* Ge7C [Cm]: GGA-PBEsol volume 19.8 Å³/atom
* RbYAl$_8$ [C2/m]: PET-OMat-S (machine-learned potential) volume 22.0 Å³/atom
* ZrCo$_6$Ge$_6$ [P6/mmm]: PET-OMAD-S (machine-learned potential) volume 12.7 Å³/atom [measured: volume 13.32 Å³/atom (diffraction)]
* CdSnSe$_2$ [P4mm]: DFT-LDA volume 25.0 Å³/atom